DFT results

| compound | symmetry | system | functional | volume [Å³ per atom] | experiment |
|---|---|---|---|---|---|
| C$_{4}$H$_{10}$F$_{4}$GeS$_{2}$ | P2$_{1}$/c | at 3 GPa | r2SCAN+D3(BJ) | 9 | C4H10F4GeS2 (P21/c) at ambient pressure: volume 10.28 Å³/atom (120 K, diffraction) |
| TiCr$_{2}$Ag$_{9}$ | P4/mmm | - | PBEsol | 17 | - |